DFT results

Formula; Symmetry; Case; Method; Volume [A^3/atom]; measured
CoPt2Ni3Si6; No. 99; -; DFT (PBEsol); 12.4; -
Sc4AgGa2In; No. 166; at 4 GPa; r2SCAN meta-GGA; 19.2; -
W5Co; No. 65; -; DFT (PBEsol); 14.9; -
Cs2MoOBr5; No. 107; -; r2SCAN meta-GGA; 34.7; -
CoAg; No. 166; +0.8% biaxial strain in the (0001) plane; EAM (force field); 14.4; -
Sr3GeO; No. 62; +1.5% biaxial strain in the (001) plane; DFT (PBEsol); 25.7; unstrained Sr3GeO (Pnma): volume = 25.73 Å³/atom (diffraction)
Zn2InSb2; No. 139; -; MACE-MPA-0 (machine-learned potential); 25.7; -
IrGeTe4; P2/m; -; rVV10; 27.2; -